DFT results

- rhombohedral Rh2Ir2Cu (space group R-3m, rhombohedral): r²SCAN K_0 284 GPa
- orthorhombic Cu2CdSiS4 (110) surface (space group Pmn2_1, orthorhombic): r2SCAN+rVV10 surface formation energy 0.49 J m⁻²
- monoclinic IrSiSe (space group P2_1/c, monoclinic): r²SCAN ΔE_f -0.53 eV atom⁻¹
- orthorhombic Nb6O (space group Fddd, orthorhombic): PBEsol ρ 8.50 g cm⁻³, formation energy with respect to competing phases 30 meV atom⁻¹, Fermi-level density of states 0.62 per eV per atom
- orthorhombic KNb2O5 (001) surface (space group Pnma, orthorhombic): r²SCAN surface formation energy 0.32 J m⁻²
- full-Heusler Fe2ZrSi (110) surface, nonmagnetic calculation: r²SCAN workfunction 4.03 eV
- tetragonal BaFe2As2 (Ba122) (space group I4/mmm, tetragonal): r²SCAN K_0 60 GPa; vs experiment: bulk modulus 65.7 GPa (tetragonal ThCr2Si2-type, 300 K, high-pressure synchrotron powder XRD)
- orthorhombic WPt (space group Pmma, orthorhombic): OFR2 ρ 20.85 g cm⁻³, Fermi-level density of states 0.66 per eV per atom
- LiCu4Mg10In5Te20 (space group I-4): r2SCAN+rVV10 shear modulus G 16 GPa, elastic modulus 42 GPa
- tetragonal Zn2PtO4 (space group P4_122, tetragonal): derived from HSE06, and from the study of doping limits (r2SCAN, against HSE06's band edges) width of the Fermi-level window between the doping limits 1.39 eV
- monoclinic KGdZn6Ni12O32 (space group Cm, monoclinic): r2SCAN+U shear modulus G 48 GPa, elastic modulus 131 GPa
- cubic Mn2Sc3AlO8 (space group P4_332, cubic), neutral O-site vacancy, O-rich: r2SCAN+U energy of formation 6.71 eV
- monoclinic Ca8Ni15O20(PO6)(O2)7 (space group Pm, monoclinic): r2SCAN+U volume per atom 12.9 A^3/atom
- rhombohedral Ni3PtGa3Al (01-12) surface (space group R3, rhombohedral), nonmagnetic calculation: r²SCAN surface formation energy 1.71 J m⁻²
- tetragonal ordered CuSe0.5S0.5 (100) surface (space group I-42d, tetragonal): r²SCAN surface formation energy 0.47 J m⁻²
- tetragonal MgZr3C2N2 (space group P4/mmm, tetragonal): r²SCAN ρ 5.93 g cm⁻³, E_coh 6.66 eV atom⁻¹, Fermi-level density of states 0.088 per eV per atom
- trigonal Zr9Be8PbSi8Bi (space group P3m1, trigonal): PBEsol magnetic moment per atom 0.00 μ_B/atom
- trigonal Dy2CdO2(BH4)2Br2 (space group P-3, trigonal): r2SCAN+rVV10 volume per atom 12.4 A^3/atom
- monoclinic La2C2N (space group C2/m, monoclinic): r2SCAN+rVV10 calculated band gap 0.00 eV
- zinc-blende GeSi (space group F-43m): evGW0 from r2SCAN minimum direct band gap (evGW0) 2.68 eV
- Th3GeSi4 (space group Fdd2): HSE06 calculated band gap 0.00 eV
- tetragonal Sr5CdP2F (space group I4/mcm, tetragonal): r²SCAN calculated minimum direct band gap 0.69 eV
- rhombohedral Li3SrMnN3 (space group R-3, rhombohedral): HSE06 calculated minimum direct band gap 2.67 eV; vs experiment: band gap 1.11 eV (powder, diffuse reflectance)
- Ta2C (space group P63mc): r²SCAN ΔE_f -0.67 eV atom⁻¹; vs experiment: Ta2C (P-3m1): formation enthalpy -200 kJ/mol (give or take 0.033, derived from data at 1,740 to 1,900 K, at 298 K, from equilibrium pressures of CO)
- hexagonal In2(CN2)3 (space group P6_3/mcm, hexagonal), Ag in an interstitial position: r²SCAN (remark: may include the filling of a band) single-atom silver binding energy in the host -0.29 eV
- double perovskite La2MgGeO6: HSE06 static dielectric constant ε_0 26.7
- rhombohedral Ca2Ir3Ga (space group R-3m, rhombohedral): r²SCAN ρ 11.31 g cm⁻³, formation energy with respect to competing phases 18 meV atom⁻¹, E_coh 5.32 eV atom⁻¹, Fermi-level density of states 0.65 per eV per atom
- Cu2B2SeS3 (space group C2): HSE06 with spin-orbit coupling calculated band gap 2.56 eV
- LiSrSb (space group Pnma), (102) surface: r2SCAN+rVV10 (remark: perhaps lowered by a distortion) surface formation energy 0.76 J m⁻²
- tetragonal ZnBe3Se4 (space group I-42m, tetragonal): G0W0@r2SCAN (with r2SCAN's spin-orbit coupling added) calculated G0W0+SOC direct band gap 4.03 eV, calculated energy of the minimum direct gap above E_g in G₀W₀ with SO coupling 0.00 eV
- orthorhombic CaNb3O6 (space group Immm, orthorhombic): r²SCAN shear modulus G 95 GPa, elastic modulus 244 GPa
- orthorhombic CaMoO3: r2SCAN+U K_0 178 GPa